DFT results

formula & symmetry & system & method & remark & result & lab value \\
\hline
ScGaAl$_2$N$_4$ & Pm & - & DFT-PBE & - & atomic volume 11.9 A^3/atom & - \\
In2AlBi3 & P3m1 & - & SevenNet-0 (machine-learned potential) & - & elastic stiffness c44 9.08 GPa & - \\
Al3NPAs & P3m1 & -2.4% biaxial strain in the (0001) plane & DFT (LDA) & - & atomic volume 16.6 A^3/atom & - \\
zinc-blende ZnTe & - & - & DFT-PBEsol & doubtful & average high-frequency dielectric constant 9.112; directionally averaged long-wavelength refractive index 3.019 & electronic permittivity = 7.3 (zincblende), refractive index = 2.7 (zincblende, 300 K) \\
CdTiNSb & P3m1 & - & PET-OMat-S (machine-learned potential) & - & formation energy from the elements -0.05 eV per atom & - \\
YAgCr$_3$O$_8$ & P3m1 & - & PBE+U & - & lattice parameter a 5.884 Å; lattice parameter c 5.350 Å & - \\
HfZr2TiO8 & C222 & +3% biaxial strain in the (001) plane, other dimensions held & DFT-r2SCAN & - & electron band mass 1.11 m0 & - \\
wurtzite magnesium oxide & P6$_3$mc & [1-100], [11-20] shear strain component = +3.38% & PET-OMAD-S (machine-learned potential) & without LO-TO splitting & top zone-centre optical mode 525 cm⁻¹ & unstrained MgO (rocksalt, Fm-3m): highest zone-centre phonon = 396 cm⁻¹ (single crystal, 300 K, infrared spectroscopic ellipsometry) \\
Mg$_2$Pb$_3$S$_4$Se & Imm2 & - & rev-vdW-DF2 & - & calculated band gap E$_g$ 0.70 eV & - \\
ScHO2 & Cmc21 & - & PBE0 & - & calculated band gap E$_g$ 7.05 eV & - \\
hafnium titanate (HfTiO$_4$) & C2/m & ε$_{biax}$ = +3% in the (010) plane & PET-OMat-S (machine-learned potential) & - & elastic strain energy 21.64 meV atom⁻¹; mean in-plane normal stress in the tension-positive convention 8.156 GPa & - \\
MoWFe2Ga4Ge4 & I-42m & - & DFT-PBEsol & - & density of states N(E) averaged over approximately E$_F$ ± 0.4 eV 0.616 states/eV per atom; spin polarization near the Fermi level -25.17 %; max. atomic spin moment m$_s$ 1.745 μ_B & - \\
CsLuS2O8 & C2/m & +1.5% biaxial strain in the (100) plane, other dimensions held & PBE+D3(BJ) & doubtful & orientationally averaged effective hole mass (harmonic average) 4.254 m0 & - \\
ScGaBi$_2$O$_6$ & R3 & - & DFT (LDA) & - & calculated band gap E$_g$ 2.94 eV & - \\
L21 Ru$_2$FeSn & - & - & DFT (LDA) & - & net magnetic moment μ 0.98 Bohr magnetons per atom & saturation moment per atom = 0.825 μB (Heusler, 77 K, in a field of 7 kOe) \\
Ni$_2$SnBi & P-6m2 & cell parameters taken from Cu$_2$SnBi & DFT-PBEsol & - & calculated band gap E$_g$ 0.00 eV & - \\